DFT results

H4CdZnO4 (space group P2/m) / r2SCAN+D3(BJ) / unit-cell edge length a 4.537 angstrom / unit-cell edge length b 3.325 angstrom / c-axis length 5.839 angstrom / ρ 4.634 g/cm³ / avg. NN distance r_NN 1.212 angstrom / angle β between the conventional lattice vectors a and c 90.03 deg
AlIn2GaTe3Se (space group Immm) / PBEsol / electronic DOS in a window of about ±0.4 eV centered on the Fermi energy 0.373 states/eV per atom
LiMgAs(100) surface (space group P4/nmm), 5.9 Å thick layer / PBEsol / electron work function 3.84 eV
HZO (HfZrO4) (space group I-4m2), Y_Zr, 11.1% Y substitution / r²SCAN / unit-cell edge length a 4.018 angstrom / c-axis length 10.65 angstrom / average distance from the impurity site to the 6 nearest atoms 2.222 angstrom / relative variation of the volume per atom 1.081 %
β-silicon nitride(0001) surface (space group P63/m), 5.9 Å thick layer / LDA / computed bandgap energy 2.21 eV [measured: bulk Si3N4 (amorphous): band gap 5.0 eV (approximate value)]
LaMg4 (space group Fmmm) / PBEsol / electronic DOS in a window of about ±0.4 eV centered on the Fermi energy 0.756 states/eV per atom
Ni9Al2Ge (space group P-3m1) / PBEsol / net spin moment 0.12 μB/atom
Cs2Zn2B2As3PO16 (space group P1) / LDA / ρ 4.132 g/cm³ / avg. NN distance r_NN 1.695 angstrom / unit-cell edge length a 7.466 angstrom / unit-cell edge length b 7.891 angstrom / c-axis length 8.005 angstrom / average bond length from P to its 4 closest atoms 1.542 angstrom
Zr2Pt2SiGe3 (space group Pm) / PBE / enthalpy of formation -0.59 eV/atom
MgCdS2 (space group P3m1) / LDA / unit-cell edge length a 4.029 angstrom / c-axis length 6.506 angstrom
Pd2Ni3 (space group Immm) / MACE-MPA-0 (machine-learned potential) / enthalpy of formation 0.05 eV/atom
rock-salt HfC (space group Fm-3m), (001) surface, 7.0 Å film / PBE / electron work function 3.82 eV [measured: HfC (Fm-3m): work function 4.63 eV]
Ga2TeSe (space group P-6m2) / PBE+D3(BJ) / unit-cell edge length a 3.935 angstrom / c-axis length 16.43 angstrom
PdTeSe (space group P3m1), (11-20) surface, 9.8 Å film / LDA / electronic DOS in a window of about ±0.2 eV centered on the Fermi energy 0.305 states/eV per atom
Al2NP (space group Cm), O_P, -2.25% biaxial strain in the (10-10) plane (indexed on the ordered cell), 1 in 8 / PBE / unit-cell edge length a 6.045 angstrom / unit-cell edge length b 3.411 angstrom / c-axis length 5.664 angstrom / average distance from the impurity site to the 4 nearest atoms 2.034 angstrom / relative variation of the volume per atom -1.599 %
TlBS3(010) surface (space group P21/c), 5.9 Å thick layer / HSE06@PBE / computed E_g (direct) 3.387 eV